| formula | symmetry | method | result | measured |
|---|---|---|---|---|
| Co₂RuGa₃ | #123 | r2SCAN | colour CIELAB (L*) 76; colour CIELAB (a*) -1; colour CIELAB (b*) 8; colour CIELAB (C*) 9 | - |
| strontium amide | #14 | r2SCAN | elastic constant (C44) 24.9 GPa; elastic constant (C55) 14.8 GPa; elastic constant (C66) 15.2 GPa; elastic constant (C15) -4.2 GPa; elastic constant (C25) 13.7 GPa; elastic constant (C35) 4.3 GPa | - |
| Li₂BeTiO₄ | #82 | r2SCAN | hole mass (in the ab plane) 4.4 m_e; hole mass (along c) 5.3 m_e | - |
| Cs3SrCu2Br9 | P-3m1 | r2SCAN+rVV10 | electron mass (in the ab plane) 0.87 m_e; electron mass (along c) 10 m_e | - |
| Ba₅In₃Ga₂Sn | #187 | r2SCAN | electrons per atom (filled shells, Sn 5p) 4.2; band centre from the Fermi level (filled shells, Sn 5p) -0.85 eV | - |
| HfAu₃ | #139 | r2SCAN | mean Bader charge (Hf) 1.94 e; mean Bader charge (Au) -0.65 e | - |
| Mg₂SnBi | #63 | r2SCAN+rVV10 | volume 27 Å³/atom | - |
| AgCoTe₄ | #12 | r2SCAN+rVV10 | resistivity times mean free path along worst axis 59.3 ×10⁻¹⁶ Ω m² | - |
| GdNpPO | #26 | r2SCAN | mean Bader charge (Gd) 1.57 e; mean Bader charge (Np) 1.59 e; mean Bader charge (P) -1.72 e; mean Bader charge (O) -1.43 e | - |
| Sc₃AsTe₂ | #15 | r2SCAN | mean Bader charge (Sc) 1.57 e; mean Bader charge (As) -1.93 e; mean Bader charge (Te) -1.39 e | - |
| NaTl3Mo2O8 | P-3m1 | r2SCAN | electron density of states mass 3.3 m_e; effective density of conduction states at 300 K 1.5e+20 per cm³; distance to the next conduction band 0.00 eV; hole mass 1.1 m_e; hole density of states mass 1.2 m_e; effective density of valence states at 300 K 3.1e+19 per cm³ | - |
| SrRuGa2 | R-3m | r2SCAN | states at the Fermi level 0.42 per eV per atom | - |
| Nd₆N₃S₄Br | #62 | r2SCAN | mean electron mass 2.00 m_e | - |
| SrHgNpI₆ | #149 | HSE06 | theoretical least direct gap 0.70 eV | - |
| Sr₂PdCmO₆ | #14 | r2SCAN | mean Bader basin volume (Sr) 16.5 Å³; mean Bader basin volume (Pd) 10.9 Å³; mean Bader basin volume (Cm) 14.8 Å³; mean Bader basin volume (O) 13.3 Å³ | - |
| Zr₂V₃Rh | #166 | r2SCAN | volume 16 Å³/atom | - |
| Ti₂SbS | #160 | r2SCAN | states at Fermi level with spin-orbit coupling 0.65 per eV per atom | - |
| tin(II) sulfide | #2 | r2SCAN+rVV10 | volume 25 Å³/atom | SnS (Pnma): volume 24.31 Å³/atom (diffraction) |
| Ga₈Al | #2 | r2SCAN | elastic constant (C24) -2.1 GPa; elastic constant (C25) -6.7 GPa; elastic constant (C26) -2.8 GPa; elastic constant (C34) 12.1 GPa; elastic constant (C35) -2.2 GPa; elastic constant (C36) -1.7 GPa | - |
| Ca₅Au₂Zn | #140 | r2SCAN | states at the Fermi level 0.66 per eV per atom | - |
| Mg₇Au | #225 | r2SCAN | volume 21 Å³/atom | - |
| NbV₄W | #216 | r2SCAN | volume 15 Å³/atom | - |
| HfNbN | #129 | r2SCAN | quadrupole coupling size (Nb) 4.20 MHz; highest NQR line (Nb) 0.701 MHz; field gradient Vzz (N) -1.43 ×10²¹ V/m²; field gradient's asymmetry (N) 0.00; quadrupole coupling size (N) 0.708 MHz; highest NQR line (N) 0.531 MHz | - |
| CaGdCuSeS₂ | #63 | r2SCAN | field gradient Vzz (Ca) -1.66 ×10²¹ V/m²; field gradient's asymmetry (Ca) 0.47; quadrupole coupling size (Ca) 1.63 MHz; highest NQR line (Ca) 0.342 MHz; field gradient Vzz (Gd) 6.94 ×10²¹ V/m²; field gradient's asymmetry (Gd) 0.32 | - |
| V₄Cr₃Ga | #123 | r2SCAN | energy of formation 0.0 eV/atom | - |
| Tl2ZnSnTe4 | I-42m | HSE06 | theoretical band gap 0.8 eV | - |
| Ba₂Au₆InSi | #166 | r2SCAN | shear modulus 20.9 GPa; Young's modulus 57.2 GPa; Poisson ratio 0.37; density 10.6 g/cm³; hydrostatic bulk modulus 70.3 GPa; universal anisotropy index 0.82 | - |
| Sr₃TaAs₃O | #62 | r2SCAN+rVV10 | shear modulus 23.8 GPa; Young's modulus 61.5 GPa; Poisson ratio 0.29; density 5.15 g/cm³; hydrostatic bulk modulus 49.0 GPa; universal anisotropy index 0.84 | - |
| Bi₂CuZrS₅ | #36 | HSE06 | theoretical band gap with spin-orbit coupling 0.00 eV | - |
| CaFeGe | #129 | r2SCAN | electrons per atom (filled shells, Fe 3d) 6.7; band centre from the Fermi level (filled shells, Fe 3d) -2.72 eV; electrons per atom (filled shells, Ge 4s) 1.6; band centre from the Fermi level (filled shells, Ge 4s) -8.71 eV; electrons per atom (filled shells, Ge 4p) 3.9; band centre from the Fermi level (filled shells, Ge 4p) -2.49 eV | - |
| Ca₂Mg₂PuN₄ | #12 | r2SCAN shifted to the HSE06 gap | theoretical onset above band gap 0.17 eV; onset of direct absorption at 10 per μm 2.09 eV; direct absorption at 589 nm 10 per μm; efficiency of an ideal solar cell 0.5 μm thick by direct absorption 26.1 % | - |
| Mn₈Sn₂B₃ | #59 | r2SCAN | electrons per atom (filled shells, B 2p) 2.8; band centre from the Fermi level (filled shells, B 2p) -4.41 eV | - |